| compound | symmetry | case | theory | remark | result | lab value |
|---|---|---|---|---|---|---|
| ordered PbSe0.75Te0.25(1 0 0) surface | No. 44 | film 15.5 angstroms in thickness | LDA | - | IP 4.69 eV | - |
| Heusler ZrPd2In(1 1 0) surface | - | film 9.2 angstroms in thickness | HSE06 | doubtful: it includes the strain energy of another functional's geometry | surface energy 1.45 J/m2 | - |
| Cs2MoOCl5(1 0 0) surface | No. 107 | film 3.6 angstroms in thickness | PBEsol | - | surface energy 0.12 J/m2 | - |
| Cs3BP2(1 1 0) surface | No. 15 | film 19.8 angstroms in thickness | TASK | doubtful: the result may have an error that comes from the set-up or the analysis | theoretical Eg^dir 2.172 eV | - |
| BaCuGa2 | Cmcm | (001) surface, 3.5 Å film | HSE06 | - | theoretical energy gap 0.00 eV | - |
| Ni3V2O8 | No. 64 | substitutional Pt on the Ni site (Pt_{Ni}) (site 2 of 2), site fraction 1/6 | HSE12 | doubtful: the cell isn't fully relaxed | theoretical widest DOS gap near the Fermi level EF 2.419 eV; theoretical E_LUMO − E_HOMO 2.419 eV; net spin magnetic moment per cell 10 μB; largest local spin magnetic moment μ_spin 1.764 μB | undoped Ni3V2O8 (Kagome staircase, Cmce): band gap = 2.29 eV (single crystal, 300 K, optical absorption) |
| NbVMo3 | No. 63 | - | PET-MAD-S 1.6 (machine-learned potential) | - | K0 167 GPa | - |
| BeZnTe2 | I-42d | (110) surface, 4.1 Å film | WC | - | electron affinity (EA) 2.87 eV | - |
| UPd5Al2 | No. 139 | substitutional Sn on the Al site (Sn_{Al}), 25% Sn doping | PBEsol | - | unit-cell edge length a 4.161 angstrom; cell length c 14.86 angstrom; mean distance between the dopant and its 12 nearest neighbours 2.784 angstrom; relative change in volume per atom 2.929 % | - |
| RuGeSi | P4/nmm | (001) surface, 10.7 Å film | MS2 | doubtful | near-Fermi-level density of states (DOS, window half-width ≈ 0.2 eV) 0.315 states/eV per atom | - |
| Hf2Zr3Se10 | C2/m | - | r²SCAN+D3(BJ) | - | heat of formation -1.57 eV/atom | - |
| Co4Pt4Ni(1 1 0) surface | No. 139 | film 11.2 angstroms in thickness | vdW-DF-C09 | - | work function φ 5.07 eV | - |
| K2SrCd2O4(0 1 0) surface | No. 12 | film 7.4 angstroms in thickness | LDA | - | electron affinity (EA) 2.77 eV | - |
| Tl4ZrTe4(1 1 0) surface | No. 12 | film 4.0 angstroms in thickness | HSE06 | - | theoretical energy gap 1.24 eV | - |
| CrMnFeGa | No. 216 | substitutional W on the Mn site (W_{Mn}), site fraction 1/8 | r2SCAN | - | near-Fermi-level density of states (DOS, window half-width ≈ 0.4 eV) 0.773 states/eV per atom | - |
| La4SnSe3 | No. 139 | - | HSE06 | doubtful: it includes the strain energy of another functional's geometry | heat of formation -1.91 eV/atom | - |
| Ti4CoSn | P4/mcc | (101) surface, 8.0 Å film | r2SCAN | - | near-Fermi-level density of states (DOS, window half-width ≈ 0.2 eV) 1.108 states/eV per atom | - |
| SrIrCoSi2(1 0 0) surface | No. 119 | film 4.0 angstroms in thickness | optB88-vdW | doubtful: it includes the strain energy of another functional's geometry | surface energy 1.80 J/m2 | - |
| EuCu2Si2 | I4/mmm | - | PBEsol | - | unit-cell edge length a 4.024 angstrom; cell length c 9.828 angstrom; D_calc 6.995 g/cm³; average distance from each atom to its closest neighbor 2.517 angstrom; minimum interatomic distance 2.372 angstrom | a = 4.055, c = 9.918 Å (ThCr2Si2 type, powder, 300 K, X-ray diffraction) |
| SnGe4SSe4 | R3m | (11-20) surface, 3.9 Å film | GW (G0W0@r²SCAN) | - | theoretical Eg^dir 2.316 eV | - |
| HfSeH2 | No. 166 | 2D sheet, 2-layer slab | HSE06+D3 | - | theoretical Eg^dir 1.606 eV; direction-averaged hole mass mh (harmonic mean) 0.440 m0 | - |
| kotulskite (PdTe) | No. 194 | substitutional Ta on the Pd site (Ta_{Pd}), site fraction 1/16 | optB88-vdW | - | near-Fermi-level density of states (DOS, window half-width ≈ 0.4 eV) 0.579 states/eV per atom | - |
| Sr2CuO3 | No. 71 | substitutional Ga on the Cu site (Ga_{Cu}), site fraction 1/5 | r2SCAN | - | unit-cell edge length a 3.494 angstrom; b-axis lattice constant 3.979 angstrom; cell length c 12.64 angstrom; mean distance between the dopant and its 4 nearest neighbours 1.907 angstrom; relative change in volume per atom 1.267 % | - |
| Li2O | No. 62 | substitutional P on the O site (P_{O}), 6.25% P doping | PBEsol+D3 | - | net spin magnetic moment per cell 1 μB; largest local spin magnetic moment μ_spin 0.510 μB | - |